CdZnTe2 (space group I-42d) was studied in r²SCAN, where its V/N equals 31.7 Å³/atom.
rhombohedral PtCo$_3$SnS$_2$ (space group R$\bar{3}$m, rhombohedral) (+0.8% [0001] uniaxial strain) was studied in PBEsol, where its V/N equals 14.5 Å³/atom.
Cd3MgSe4 (space group P-43m) was studied in PET-MAD-S 1.6 (machine-learned potential), where its V/N equals 28.1 Å³/atom.
Within PBE+D4, orthorhombic In$_3$P$_2$As (space group Imm2, orthorhombic) is found to have a V/N of 26.7 Å³/atom.
Experiment gives Ta (P-421m) a volume of 18.44 Å³/atom (295 K, diffraction). Within PET-OMAD-S (machine-learned potential), hcp Ta (space group P6$_3$/mmc, hexagonal) is found to have a V/N of 18.1 Å³/atom.
Within MACE-MPA-0 (machine-learned potential), GaAlAs2 (space group P3m1) (P3m1 order with 33% unlike pairs) is found to have a V/N of 23.6 Å³/atom.
monoclinic SnSi$_3$CGe$_3$ (space group Cm, monoclinic) (biaxially strained by -0.75% in the (010) plane) was studied in PET-OMAD-S (machine-learned potential), where its V/N equals 19.2 Å³/atom.
When TlY (Pm-3m) is measured, the volume is 26.39 Å³/atom (diffraction). Within WC, CsCl-type TlY (space group Pm$\bar{3}$m, cubic) is found to have a V/N of 26.1 Å³/atom.
In experiments on PbFCl (P4/nmm), the volume is 20.40 Å³/atom (diffraction). cubic PbFCl (space group F$\bar{4}$3m, cubic) was studied in PET-OMAD-S (machine-learned potential), where its V/N equals 22.9 Å³/atom.
Measurements on Sb2S3 (Pnma) find a volume of 24.30 Å³/atom (diffraction). rhombohedral Sb$_2$S$_3$ (space group R$\bar{3}$m, rhombohedral) was studied in PBE+D3(BJ), where its V/N equals 23.6 Å³/atom.
tetragonal SnSi$_2$ (space group I$\bar{4}$m2, tetragonal) (biaxially strained by +1.6% in the (110) plane) was studied in PBEsol, where its V/N equals 24.9 Å³/atom.
lanthanum silver vanadium oxide (LaAgV₂O₆) (space group #123) (at p = 4 GPa) was studied in PBE, where its V/N equals 11.2 Å³/atom.
Within MACE-MPA-0 (machine-learned potential), orthorhombic YCoNi$_4$ (space group Cmmm, orthorhombic) is found to have a V/N of 13.7 Å³/atom.
Fe5NiTe6 (space group P-3m1) was studied in PET-OMat-S (machine-learned potential), where its V/N equals 18.3 Å³/atom.
trigonal PbSi$_5$C$_6$ (space group P31m, trigonal) was studied in PBE+D3(BJ), where its V/N equals 11.4 Å³/atom.
trigonal ZnPtSe$_2$ (space group P$\bar{3}$m1, trigonal) was studied in MACE-MPA-0 (machine-learned potential), where its V/N equals 19.8 Å³/atom.